First-principles data

* hexagonal Sc6WSb2 (P-62m): DFT-r2SCAN a-axis length 7.602 angstrom, c-axis length 4.126 angstrom, density 5.606 g/cm³, mean nearest-neighbour (NN) spacing 2.879 angstrom, minimum nearest-neighbour distance 2.742 angstrom
* orthorhombic Rh2PtCuAl8 (C222): DFT-r2SCAN a-axis length 5.285 angstrom, unit-cell parameter b 8.420 angstrom, c-axis length 8.336 angstrom
* monoclinic Mg6RhAg (C2/m), In_Mg center (13-fold site), substitution level 1/24: DFT-r2SCAN a-axis length 6.491 angstrom, unit-cell parameter b 6.523 angstrom, c-axis length 7.937 angstrom, mean distance between the dopant and its 13 nearest neighbours 3.056 angstrom, per-atom volume change ΔV/V0 0.003 %
* Zr2TiSe6 (P-31m): HSE06+D3 a-axis length 6.405 angstrom, c-axis length 6.261 angstrom, density 5.258 g/cm³, mean nearest-neighbour (NN) spacing 2.591 angstrom, average layer spacing d_avg 6.261 angstrom
* Ca3Sn (P63/mmc): DFT-r2SCAN a-axis length 7.165 angstrom, c-axis length 5.607 angstrom, density 3.183 g/cm³, mean nearest-neighbour (NN) spacing 3.442 angstrom, minimum nearest-neighbour distance 3.442 angstrom
* tetragonal YSc3Cu4 (P4/mmm), Hf_Sc center (site 1 of 3), substitution level 1/12: DFT-r2SCAN a-axis length 4.650 angstrom, c-axis length 6.624 angstrom, mean distance between the dopant and its 8 nearest neighbours 2.726 angstrom, per-atom volume change ΔV/V0 -0.005 %
* Sc6Al2O (Fm-3m), C substituting for O, 1 in 4: DFT-r2SCAN a-axis length 8.862 angstrom, mean distance between the dopant and its 6 nearest neighbours 2.201 angstrom, per-atom volume change ΔV/V0 1.121 %
* orthorhombic NpAl4 (Imma): DFT-PBEsol (remark: not the ground state) a-axis length 4.396 angstrom, unit-cell parameter b 6.043 angstrom, c-axis length 13.72 angstrom [lab value: a = 4.42 Å (X-ray diffraction, on the paper's own axes)]
* rhombohedral CoCuO3 (R-3), Fe_Co center, substitution level 1/8: DFT-r2SCAN a-axis length 4.839 angstrom, c-axis length 13.32 angstrom, mean distance between the dopant and its 6 nearest neighbours 1.859 angstrom, per-atom volume change ΔV/V0 0.576 %
* 1T-titanium disulfide, Br_S center, x_Br = 5.56%: r2SCAN+D3(BJ) a-axis length 3.413 angstrom, c-axis length 5.774 angstrom, mean distance between the dopant and its 3 nearest neighbours 2.670 angstrom, per-atom volume change ΔV/V0 1.921 %
* monoclinic Sr2Ga3 (C2/c), Ge_Ga center (site 3 of 3), substitution level 1/18: DFT-r2SCAN a-axis length 4.788 angstrom, unit-cell parameter b 26.83 angstrom, c-axis length 4.317 angstrom, mean distance between the dopant and its 2 nearest neighbours 2.576 angstrom, per-atom volume change ΔV/V0 -0.546 %
* stannite BeCu2SnS4, As_S center, substitution level 1/16: DFT-r2SCAN a-axis length 5.240 angstrom, c-axis length 10.78 angstrom, mean distance between the dopant and its 4 nearest neighbours 2.362 angstrom, per-atom volume change ΔV/V0 0.988 %
* tetragonal Ru2NiCu (P4/mmm): DFT-r2SCAN a-axis length 2.561 angstrom, c-axis length 7.543 angstrom, density 10.88 g/cm³, mean nearest-neighbour (NN) spacing 2.561 angstrom, minimum nearest-neighbour distance 2.561 angstrom
* tetragonal STO, La_Sr center, substitution level 1/8: DFT-PBEsol a-axis length 5.488 angstrom, c-axis length 7.820 angstrom, mean distance between the dopant and its 12 nearest neighbours 2.710 angstrom, per-atom volume change ΔV/V0 0.161 %
* tetragonal CoAg3Zn4 (P4/mmm): DFT-r2SCAN a-axis length 2.863 angstrom, c-axis length 14.14 angstrom, density 9.225 g/cm³, mean nearest-neighbour (NN) spacing 2.651 angstrom, minimum nearest-neighbour distance 2.451 angstrom
* Ca4Pd2N (I4/mmm), F substituting for N, 1 in 5: DFT-r2SCAN a-axis length 4.682 angstrom, c-axis length 14.91 angstrom, mean distance between the dopant and its 6 nearest neighbours 2.504 angstrom, per-atom volume change ΔV/V0 0.155 %